Calculated properties

[r2SCANh+SOC] Na1 P2 Rb1 Zn2 (#164): calculated direct gap Eg,dir = 1.777 eV
[LDA] C1 In1 O1 Sc1 (#166): atomic volume = 13 Å3/atom
[rVV10] Mn1 Se4 V1 (#10): magnetic moment per atom = 0.7 Bohr magnetons per atom
[r2SCAN] nine-layer rhombohedral barium ruthenate, shear strain of +3.6% between the [1-100] and [11-20] directions (remark: without LO-TO splitting): ω_max(Γ) = 661 cm-1; vs measured: unstrained BaRuO3 (9-layer polytype, R-3m): highest zone-centre phonon 625 cm⁻¹ (single crystal, 300 K, Raman scattering)
[r2SCAN] Mg4PAsI2 (P2/m): transverse sound velocity vt of the polycrystalline aggregate = 2.378 km/s, Debye temperature from elastic constants = 272.3 K
[LDA] Bi2 Cd2 Sr1 (#164): atomic volume = 30 Å3/atom
[optB88-vdW] C1 Hf3 N3 Ta1 (#25): atomic volume = 12 Å3/atom
[MEAM (force field)] Ni1 Pd4 (#139), -2% axial strain in the [110] direction: lowest optical-branch frequency at the BZ center (negative for an imaginary mode) = 76.22 cm-1
[r2SCAN] Ba1 Ca1 I1 P1 (#160): lowest optical-branch frequency at the BZ center (negative for an imaginary mode) = 58.26 cm-1, isotropic average of the lattice thermal conductivity tensor at room temperature = 1.810 W/(m·K), κ_lat ⊥ c at room temperature = 2.113 W/(m·K), lattice contribution to the c-axis thermal conductivity at room temperature = 1.206 W/(m·K), orientation-averaged phonon thermal conductivity at room temperature for isotopically pure material = 1.816 W/(m·K)
[GW (G₀W₀@r2SCAN)] Na3TiF7 (R3m): calculated bandgap = 8.4 eV
[HSE06] As1 In2 (#194) (remark: doubtful): density of states within about 0.2 eV of the Fermi energy = 0.294 states/eV per atom
[PBEsol] K6O2Te (P-31m) (remark: without LO-TO splitting): ω_max(Γ) = 302 cm-1